Simulation summary

trigonal Ca₃Se₂Te (P3̄m1) by N12 (remark: without LO-TO splitting) -> highest zone-center phonon frequency 240 cm⁻¹
tetragonal niobium arsenide (I4₁md), +2.4% biaxial strain in the (100) plane by SOGGA11 (remark: without LO-TO splitting) -> highest zone-center phonon frequency 249 cm⁻¹ [experiment: unstrained NbAs (body-centred tetragonal, non-centrosymmetric (C4v), I41md): highest zone-centre phonon = 275 cm⁻¹ (single crystal, 300 K, Raman spectroscopy)]
trigonal SnGe₂STe₂ (P3m1), at 1 GPa by PBEsol (remark: without LO-TO splitting) -> highest zone-center phonon frequency 209 cm⁻¹
hexagonal potassium aluminate (P6₃/mmc) by PBEsol (remark: without LO-TO splitting) -> highest zone-center phonon frequency 762 cm⁻¹